DFT results

Task: estimate the r2SCAN result for the barium gallium oxide Ba3Ga2O6 in No. 139 (remark: without LO-TO splitting).
Answer: ω_max(Γ) 600 cm^-1

Task: estimate the rev-vdW-DF2 result for WMoS4 in P-6m2 (-1% uniaxial strain along [11-20]).
Answer: average volume per atom 18 Å3/atom

Task: estimate the HSE06 result for the lanthanum palladium arsenide LaPdAs in No. 109 (remark: without LO-TO splitting).
Answer: ω_max(Γ) 231 cm^-1

Task: estimate the PBEsol result for AlB2-type NbB2 in P6/mmm (+1.2% shear strain between [11-20] and [0001]) (remark: without LO-TO splitting).
Answer: ω_max(Γ) 808 cm^-1

Q: What does PET-MAD-S 1.6 (machine-learned potential) give for intermetallic Ag5In in No. 155?
A: The softest optical mode frequency at q = 0 (negative if unstable) is 64.29 cm^-1.

Task: estimate the HSE06 result for AgBiOSe in No. 129 (+3% biaxial strain parallel to (110)).
Answer: out-of-plane strain normal to (110) -1.742 %

Q: What does PBEsol give for intermetallic ScAg4Al in No. 216?
A: The softest optical mode frequency at q = 0 (negative if unstable) is -49.28 cm^-1.

Q: What does PET-OMat-S (machine-learned potential) give for the rhenium gallium carbide Re2GaC in No. 194?
A: The shear modulus (VRH average) is 30.68 GPa, the Young's modulus (Voigt–Reuss–Hill average) is 88.16 GPa, the C11 is 261.2 GPa, the C12 is 221.9 GPa, the C13 is 195.1 GPa and the C33 is 348.5 GPa.

Experimentally, Sr2Bi2O2Se3 (P21/c) has a volume of 24.33 Å³/atom (295 K, diffraction).
Task: estimate the PBEsol result for Sr2Bi2O2Se3 in No. 12.
Answer: average volume per atom 24 Å3/atom

Q: What does r2SCAN give for intermetallic Cr2FeIr9 in No. 164 (remark: doubtful: two programs disagree under PBEsol)?
A: The total magnetic moment per atom is 0.5 μB/atom.

As measured, SiSe2 (phase not stated) has a band gap of 2.4 eV.
Q: What does LC-ωPBE give for SiSe2 (silicon(IV) selenide) in No. 122?
A: The computed E_gap is 8.2 eV.

Task: estimate the SOGGA result for intermetallic NiTa7 in No. 123.
Answer: computed E_gap 0.0 eV